Calculated properties

According to r²SCAN+U, La2FeAlO6 (space group P2_1/c, no. 14) has a ΔHf of -3.3 eV atom⁻¹.
According to GGA-PBE, pyrite-type PtBi2 has a volume per atom of 27 A^3/atom. Experimentally, PtBi2 (Pa-3) has a volume of 25.09 Å³/atom (diffraction).
According to a Pourbaix diagram (r²SCAN, with tabulated energies of ions and oxides), Tl2Hg3Te2Se2 (space group C2/c) has a maximum percentage of non-O, non-H atoms lost to dissolution or gas evolution at pH 7 from −0.7 to 0.7 V of 67 %, a PBR based on oxygen-containing solid products at the largest decomposition driving force (pH 7, −0.7 to 0.7 V) of 0.0 and a maximum aqueous decomposition free energy ΔG_pbx between −0.7 and 0.7 V at pH 7 of 0.41 eV atom⁻¹.
At the r²SCAN level, LiMnS2 (space group C2/m, no. 12) shows a ΔHf of -1.2 eV atom⁻¹.
At the HSE level, LaLu(BO3)2 (space group R-3, no. 148) shows a theoretical energy band gap of 6.7 eV.
According to r²SCAN, RbHg2F6 (space group P4/m, no. 83) has a shear modulus μ of 19 GPa and a tensile modulus of 39.4 GPa.
At the r²SCAN+U level, Ba2CoTcO6 (space group Fm-3m, no. 225) shows a ΔHf of -2.3 eV atom⁻¹.
At the DD-RSH-CAM level, Na2S (space group P6_3/mmc, no. 194) shows a theoretical energy band gap of 3.9 eV.
According to r²SCAN, Li2TiGeO5 (space group Aem2) has a ρ of 3.68 g/cm³, a signed distance to the hull of all other phases (positive above) of 1 meV/atom and a cohesive energy of 5.41 eV atom⁻¹.
According to r²SCAN+rVV10, CsRbTe (space group Pnma, no. 62) has a volume per atom of 48 A^3/atom.
At the HSE level, MgHfN2 (space group I4_1/amd, no. 141) shows a theoretical smallest direct gap of 1.76 eV.
At the HSE level, HgSe (space group I4/m, no. 87) shows a theoretical smallest direct gap of 2.07 eV. In experiments on HgSe (F-43m), the band gap is 0.0 eV (zero-gap material).
At the r²SCAN level, NaBaFe4As4 (space group Cmmm, no. 65) shows a theoretical energy band gap of 0.0 eV.
At the r²SCANh level, cubic PbTiO3 (space group Pm-3m, no. 221) shows a theoretical smallest direct gap of 2.60 eV, a theoretical band gap including spin-orbit coupling of 2.56 eV, a ρ of 8.34 g/cm³ and a signed distance to the hull of all other phases (positive above) of 32 meV/atom. When PbTiO3 (P4mm) is measured, the density is 7.9 g/cm³ (single crystal).
According to r²SCAN+U, MnFeIn2O6 (space group P-6m2) has a magnetic moment of 0.0 μ_B/atom.
According to r²SCAN, monoclinic TlGaSe2 (space group C2/c) has a theoretical smallest direct gap of 1.77 eV.
According to r²SCAN, TlCrO2 (space group R-3m, no. 166) has a ρ of 9.10 g/cm³, a signed distance to the hull of all other phases (positive above) of 109 meV/atom, a cohesive energy of 4.47 eV atom⁻¹ and a DOS(EF) of 0.32 per eV per atom.
At the GGA-PBE level, Zr2Rh3Sn3 (space group P6_3/mcm, no. 193) shows a ρ of 8.88 g/cm³, a signed distance to the hull of all other phases (positive above) of 99 meV/atom, a cohesive energy of 5.48 eV atom⁻¹ and a DOS(EF) of 0.63 per eV per atom.
According to r²SCAN+rVV10, Bi2Th3O8I2 (space group R-3m, no. 166) has a ΔHf of -2.9 eV atom⁻¹.
At the evGW0 from r²SCAN level, SrBeSi2N4 (space group P-62c, no. 190) shows a smallest direct gap from eigenvalue self-consistent GW0 of 4.91 eV.
At the r²SCAN level, NiRh2 (space group Immm) shows a ρ of 11.40 g/cm³, a signed distance to the hull of all other phases (positive above) of 42 meV/atom, a cohesive energy of 5.14 eV atom⁻¹ and a DOS(EF) of 1.39 per eV per atom.
According to r²SCAN+rVV10, CsTaAs2 (space group I-42d, no. 122) has a ρ of 5.22 g/cm³, a signed distance to the hull of all other phases (positive above) of 294 meV/atom and a cohesive energy of 4.16 eV atom⁻¹.
According to r²SCAN+U, K2MgCrF6 (space group P4/mbm, no. 127) has a ΔHf of -3.2 eV atom⁻¹.
At the HSEsol level, CsLaBr4 (space group R-3m, no. 166) shows a volume per atom of 38 A^3/atom.
At the r²SCAN level, Mg3SnTaN5 (space group C2/m, no. 12) shows a ρ of 6.83 g/cm³, a signed distance to the hull of all other phases (positive above) of 77 meV/atom and a cohesive energy of 4.95 eV atom⁻¹.
At the GGA-PBE level, Si3B2O6(BO3)2 (space group C2) shows a ρ of 0.99 g/cm³, a signed distance to the hull of all other phases (positive above) of 46 meV/atom and a cohesive energy of 6.53 eV atom⁻¹.
At the r²SCAN level, RbMn2SbS (space group I4mm) shows a maximum local moment m_max of 3.97 μB, a Js of 0.00 T and an energy of the lowest non-ferromagnetic order relative to the ferromagnetic state of -395 meV per magnetic atom.
According to r²SCAN, Fe3ZnH (space group Pm-3m, no. 221) has a ρ of 7.85 g/cm³, a signed distance to the hull of all other phases (positive above) of -14 meV/atom, a cohesive energy of 3.58 eV atom⁻¹ and a DOS(EF) of 0.36 per eV per atom.
According to GGA-PBE, Y3Ir4Ga4 (space group Immm, no. 71) has a volume per atom of 19 A^3/atom.
According to r²SCAN, YNi3Sn2 (space group P6/mmm, no. 191) has a ΔHf of -0.3 eV atom⁻¹.
At the HSE level, TlLuZr3S8 (space group P-3m1, no. 164) shows a theoretical smallest direct gap of 1.98 eV.
At the r²SCAN+rVV10 level, Tl2SnBr6 (space group Fm-3m, no. 225) shows a ΔHf of -0.9 eV atom⁻¹.